## ScInO3 (space group P6_3/mmc), -3% (10-10) biaxial strain
DFT-PBEsol results
mean in-plane stress, positive in tension: -7.254 GPa

## Pb2ZnTe3 (space group P-3m1)
DFT-r2SCAN results
remark: doubtful
density of states within about 0.2 eV of the Fermi level: 0.032 states/eV per atom

## CoAg (space group P-6m2), under biaxial strain of -3% in the (11-20) plane, other dimensions fixed
DFT-PBEsol results
mean distance to the nearest neighbour: 2.605 Å
shortest distance from Co to its first shell of neighbours: 2.605 Å
longest distance from Co to its first shell of neighbours: 2.664 Å

## LaAlO3 (space group Imma), -3% biaxial strain in the (001) plane
PET-OMat-S (machine-learned potential) results
volume: 10.7 Å³ per atom
expt.: unstrained LaAlO3 (Pm-3m): volume = 11.11 Å³/atom (diffraction)

## ordered Zr0.4Hf0.6N (space group I4/mmm)
PET-OMat-S (machine-learned potential) results
bulk modulus: 247 GPa

## B6N5P (space group Cm), +1% biaxial strain in the (010) plane
DFT-PBEsol results
computed smallest direct gap: 1.813 eV

## Cd3ZnSe4 (space group Cm), -2% biaxial strain in the (010) plane
Stillinger-Weber (force field) results
energy relative to the unstrained cell: 7.456 meV/atom
mean in-plane stress, positive in tension: -2.286 GPa

## ordered K0.5Li0.5HO (space group Pm)
DFT-PBEsol results
density: 1.776 g/cm³
mean distance to the nearest neighbour: 1.391 Å
lattice constant a: 4.184 Å
lattice constant b: 3.542 Å
lattice constant c: 5.292 Å
β of the conventional cell: 107.4 °

## Pb2SnHfO6 (space group P4mm)
DFT-PBEsol results
mean electron mass: 0.34 electron masses

## ZrTi2N3 (space group P-3m1), at 5 GPa
PW91 results
density of states within about 0.2 eV of the Fermi level: 0.352 states/eV per atom

## WSiC2 (space group R3m)
PET-OMat-S (machine-learned potential) results
lowest optical phonon at the zone centre (negative if imaginary): 145.9 cm⁻¹

## ordered GaP0.75As0.25 (space group P-4m2)
SevenNet-l3i5 (machine-learned potential) results
lowest optical phonon at the zone centre (negative if imaginary): 74.48 cm⁻¹

## GeSi5N8 (space group Pm), +1% biaxial strain in the (010) plane
GFN1-xTB (tight binding) results
computed band gap: 3.64 eV

## AuAg2Sn (space group Pmm2)
DFT-PBEsol results
lattice constant a: 3.014 Å
lattice constant b: 9.360 Å
lattice constant c: 5.336 Å
density: 11.73 g/cm³
mean distance to the nearest neighbour: 2.872 Å
shortest distance from Au to its first shell of neighbours: 2.833 Å

## MgCdTe2 (space group P-4m2)
DFT-PBE results
static permittivity: 9.8

## Pb2Sn4SSe5 (space group Cm), -1% uniaxial strain along [001]
DFT-r2SCAN results
lattice constant a: 22.18 Å
lattice constant b: 4.270 Å
lattice constant c: 7.479 Å
density: 6.533 g/cm³
mean distance to the nearest neighbour: 2.875 Å
shortest distance from S to its first shell of neighbours: 2.718 Å